Calculated properties

- Cd2BiI, two-dimensional structure: DFT (PBE) (remark: doubtful) electron work function 3.9 eV
- InGaSSe (P-6m2), -1% biaxial strain in the (0001) plane: rVV10 calculated band gap Eg 0.7 eV
- Pt6Ge2Si (P-6): DFT (PBEsol) lowest zone-center optical phonon frequency (negative if imaginary) -30.10 cm⁻¹
- Sr2TiNbO6 (P4/mmm): r2SCAN+rVV10 (remark: doubtful: it includes the strain energy of another functional's geometry) formation energy per atom -3.3 eV per atom
- 2H-WSe2 (P63/mmc), +4.5% shear strain between [1-100] and [0001]: PBE+D3(BJ) (remark: without LO-TO splitting) ω_max(Γ) 306 cm⁻¹; vs measured: unstrained WSe2 (P63/mmc): highest zone-centre phonon 310 cm⁻¹ (resonant Raman scattering)
- NbTiN2 (P3m1): DFT (PBEsol) formation energy per atom -1.2 eV per atom
- Ta6PbSn (Pm-3): DFT (PBE) density of states within about 0.2 eV of the Fermi energy 1.123 states/eV per atom
- TiNbCu4 (F-43m), +3% isotropic strain within the (001) plane: DFT-LDA crystallographic density Dx 8.316 g/cm^3, mean NN distance 2.502 angstrom, shortest Ti–X distance (X in the first shell) 2.735 angstrom, maximum first-shell bond length around titanium 2.950 angstrom, lattice strain Δd/d0 of the (001) planes -3.240 %
- TiNbAl6 (Cmmm), ε_[100] = -0.5%, uniaxial: DFT (PBEsol) density of states within about 0.2 eV of the Fermi energy 0.312 states/eV per atom, energy difference ΔE with respect to the unstrained lattice 0.381 meV per atom, uniaxial stress (tension positive) -1.510 GPa
- RuFe (R-3m): vdW-DF2 (remark: not the ground state) density of states within about 0.2 eV of the Fermi energy 1.161 states/eV per atom, avg. Fermi velocity vF 4.100 10⁵ m/s, spin polarization P close to the Fermi level -5.21 %, max. atomic spin moment ms 2.237 Bohr magnetons
- RbEuBr3 (Cmcm): PBE+U formation energy per atom -2.3 eV per atom
- FeTi2S2Se2 (C2/m): DFT (PBEsol) formation energy per atom -1.1 eV per atom